DFT results

When alpha-MnTe (P63/mmc) is calculated with GGA-PBE (remark: doubtful: the gap is so narrow that the bands may be crossed or inverted), the computed smallest direct gap is 0.523 eV. Measurements on it find a smallest direct gap of 1.3 eV (NiAs type, approximate). We ran GW (G0W0@PBE) on MgO (Fm-3m) (+4.5% biaxial strain parallel to (111)) and found that its computed smallest direct gap is 6.016 eV. Experiment gives unstrained MgO (magnesia, Fm-3m) a band gap of 7.8 eV. When Sc3InAl2N6 (Cm) is calculated with r2SCAN+D3(BJ), the mean electronic relative permittivity is 7.510 and the long-wavelength refractive index (mean over directions) is 2.740. When MnPdNi2 (I4/mmm) is calculated with SCAN, the density of states within about 0.2 eV of the Fermi level is 0.932 states/eV per atom, the mean Fermi velocity is 2.704 10⁵ m/s, the spin polarisation near the Fermi level is -67.75 % and the largest spin moment on one atom is 3.897 μB. When Ca2In3As3 (P4mm) is calculated with GGA-PBEsol, the volume is 23.2 Å³/atom. We ran MACE-MPA-0 (machine-learned potential) on MgCdZn4S6 (R3m) (+0.5% biaxial strain parallel to (11-20)) and found that its energy relative to the unstrained cell is 0.372 meV/atom and its mean in-plane stress, positive in tension is 0.550 GPa. When InGaPAs (Pc) (P1 order with 50% unlike pairs) is calculated with GGA-PBE, the volume is 25.0 Å³/atom. We ran HSE06 on Y5GaN6 (P-6m2) and found that its computed band gap is 2.01 eV. We ran GGA-PBEsol on 2H-AlP (uniaxial [11-20] strain of +2%) (remark: without LO-TO splitting) and found that its top optical phonon is 428 cm-1. When MnPdPtNi (Pmmm) is calculated with GGA-PBE, the energy of formation is -0.24 eV/atom. When In3P2As (P3m1) is calculated with HSE06@PBE, the computed smallest direct gap is 0.872 eV. We ran PET-OMat-S (machine-learned potential) on MnZr2MoB8 (Pmmm) and found that its volume is 9.3 Å³/atom. We ran r²SCAN on MoTaNbC3 (P3m1) and found that its computed band gap is 0.00 eV. When HfSn3O8 (Pm) is calculated with GGA-PBE, the volume is 18.8 Å³/atom. When ordered Ba0.5Ca0.5TiO3 (Fm-3m) (+0.75% biaxial strain parallel to (111)) is calculated with GGA-PBEsol, the volume is 12.1 Å³/atom. We ran GGA-PBE on delta-WN (P-6m2) (+1.6% [1-100] uniaxial strain, lateral dimensions fixed) and found that its density of states within about 0.2 eV of the Fermi level is 0.531 states/eV per atom, its mean Fermi velocity is 6.831 10⁵ m/s, its energy relative to the unstrained cell is 4.951 meV/atom and its uniaxial stress, positive in tension is 9.632 GPa. We ran PBE+SOC on a sheet of WMoSe4 and found that its electron affinity is 3.66 eV. When B2NP (Cmm2) (at 2 GPa) is calculated with GFN1-xTB (tight binding), the volume is 11.8 Å³/atom. When L10 PtZn (+1% biaxial strain parallel to (001)) is calculated with GGA-PBE, the strain normal to the (001) plane is -1.564 %. We ran optB88-vdW on alpha-ZrSi (+0.75% biaxial strain parallel to (010)) and found that its computed band gap is 0.00 eV. In the lab, unstrained ZrSi (B27, Pnma) shows a band gap of 0 eV (metallic, no gap). We ran LAK on Hf2TiCN2 (I4mm) (+1% biaxial strain parallel to (001)) and found that its density of states within about 0.2 eV of the Fermi level is 0.308 states/eV per atom. When Li8HfO6 (R-3) (at 6 GPa) is calculated with GGA-PBEsol, the lattice constant a is 5.345 Å, the lattice constant c is 15.10 Å, the density is 4.400 g/cm³, the mean distance to the nearest neighbour is 1.888 Å, the shortest distance from Li to its first shell of neighbours is 1.834 Å and the longest distance from Li to its first shell of neighbours is 2.561 Å. We ran revPBE on W2Ga2BC (Amm2) and found that its computed band gap is 0.00 eV. We ran PET-OMAD-S (machine-learned potential) on Na5Cl3I2 (C2/m) (+0.5% biaxial strain in the (001) plane) and found that its volume is 26.6 Å³/atom. We ran TPSS on ordered Cd0.5Zn0.5Se (P3m1) and found that its mean electron mass is 0.09 m_e. When cubic RbPbI3 (Pm-3m) is calculated with HSEsol, the computed smallest direct gap is 1.907 eV. When Ca3In2As4 (Pnnm) (+1.5% biaxial strain parallel to (010)) is calculated with HSEsol, the computed band gap is 0.72 eV. When a two-dimensional crystal of ordered W0.5Mo0.5Te2 (biaxial in-plane strain ε = -2.4%) is calculated with LDA+SOC, the electron affinity is 3.86 eV. We ran PBE+D3(BJ) on 1T-SnSe2 (P-3m1) (at 2 GPa) (remark: doubtful: the gap is so narrow that the bands may be crossed or inverted) and found that its computed band gap is 0.09 eV. Measurements on SnSe2 (P-3m1) find a band gap of 1.0 eV (n-type). We ran r²SCAN on bct Sn (I4/mmm) and found that its volume is 27.0 Å³/atom. In the lab, it shows a volume of 29.51 Å³/atom (diffraction). We ran r²SCAN on La2MnAlO6 (P4/mmm) (remark: doubtful) and found that its density of states within about 0.2 eV of the Fermi level is 0.074 states/eV per atom and its spin polarisation near the Fermi level is 98.21 %. When ScNb3Al12 (P4mm) is calculated with r²SCAN, the volume is 16.1 Å³/atom.